{"formula": "SrZn2As2", "sg": "P-3m1", "experiment": "a = 4.223, c = 7.268 Å (powder X-ray diffraction)", "xc": "PBEsol", "density ρ [g cm⁻³]": 5.588, "avg. NN distance r_NN [Å]": 2.641, "cell parameter a [Å]": 4.191, "cell parameter along the c axis [Å]": 7.194, "mean As-site bond distance (CN = 4) [Å]": 2.539}
{"formula": "NaN3", "sg": "R-3m", "case": "at 3 GPa", "xc": "PET-OMat-S (machine-learned potential)", "mean atomic volume [Å³/atom]": 13.7}
{"formula": "zinc-blende AlAs", "case": "ε_[001] = +3%, uniaxial", "xc": "LDA", "elastic strain energy [meV/atom]": 5.005, "σ_uniaxial (tensile > 0) [GPa]": 2.476}
{"formula": "rutile SnO2", "sg": "P42/mnm", "case": "-2.4% biaxial strain in the (001) plane, other dimensions held", "experiment": "unstrained SnO2 (P42/mnm): electron mass = 0.3 m_e (density-of-states)", "xc": "PBE+rVV10L", "electron effective mass m* [mₑ]": 0.20}
{"formula": "B2 MoTa", "xc": "r2SCAN", "dimensionless electron–phonon coupling λ_el-ph": 0.273, "electron mean free path (EMFP) at 300 K [nm]": 15.47}
{"formula": "HfNNb", "sg": "P3m1, #156", "case": "in the HfMoN lattice", "xc": "PBEsol", "in-plane ρλ product [10⁻¹⁶ Ω m²]": 30.58, "ρ_0 × λ (∥ c) [10⁻¹⁶ Ω m²]": 25.99}
{"formula": "AuCs", "sg": "Pm-3m, #221", "experiment": "volume = 38.60 Å³/atom (293 K, diffraction)", "xc": "rSCAN", "mean atomic volume [Å³/atom]": 39.4}
{"formula": "CNb", "sg": "P63/mmc, #194", "case": "in the NbN lattice", "xc": "PBEsol", "elastic tensor component C33 [GPa]": 654.1, "elastic tensor component C44 [GPa]": 95.27, "direction-averaged Drude plasma frequency [eV]": 5.740, "intraband plasma energy for polarisation parallel to the basal plane [eV]": 5.102, "c-axis Drude plasma frequency [eV]": 6.841, "mean ρ_0 × λ over crystal directions [10⁻¹⁶ Ω m²]": 7.583}
{"formula": "Al2AuCu", "sg": "P2/m, #10", "xc": "PBE", "transverse elastic wave velocity in the polycrystal [km s⁻¹]": 1.809, "elastic-constant Debye temperature T_D [K]": 243.8}
{"formula": "fcc Hf", "experiment": "Hf (hexagonal, P63/mmc): density = 13.28 g/cm³ (293 K)", "xc": "PBEsol", "density ρ [g cm⁻³]": 13.80, "avg. NN distance r_NN [Å]": 3.120, "cell parameter a [Å]": 4.413, "mean Hf-site bond distance (CN = 12) [Å]": 3.120}
{"formula": "perovskite KMgF3", "sg": "Pm-3m", "case": "+2.4% biaxial strain in the (001) plane, other dimensions held", "xc": "PET-OMAD-S (machine-learned potential)", "elastic strain energy [meV/atom]": 7.463, "average in-plane stress (tensile positive) [GPa]": 3.676}
{"formula": "CNNaO", "sg": "R3m, #160", "case": "at p = 7.5 GPa", "xc": "PBEsol", "electron effective mass m* [mₑ]": 0.61}
{"formula": "AlGaSb2", "sg": "R-3m, #166", "xc": "PET-OMAD-S (machine-learned potential)", "mean atomic volume [Å³/atom]": 23.2}
{"formula": "rhombohedral LaAlO3", "sg": "R-3c", "case": "at 9 GPa", "experiment": "LaAlO3 (perovskite, R-3c) at ambient pressure: band gap = 5.6 eV", "xc": "HSE06@PBE", "theoretical smallest valence-to-conduction band gap at the same k-point [eV]": 5.606}
{"formula": "BN", "sg": "Fmm2, #42", "case": "ε_biax = +1% in the (010) plane", "experiment": "unstrained BN (phase not stated): density = 2.18 g/cm³ (polycrystal, pyrolytic BN, zero porosity)", "xc": "rev-vdW-DF2", "cell parameter a [Å]": 2.539, "cell parameter along the b axis [Å]": 6.602, "cell parameter along the c axis [Å]": 4.391, "density ρ [g cm⁻³]": 2.239, "avg. NN distance r_NN [Å]": 1.465, "shortest center-to-vertex distance in the N coordination polyhedron [Å]": 1.465}
{"formula": "Al3InP4", "sg": "P-4m2, #115", "case": "in the InGa3P4 lattice", "xc": "PBEsol", "electron effective mass m* [mₑ]": 0.32}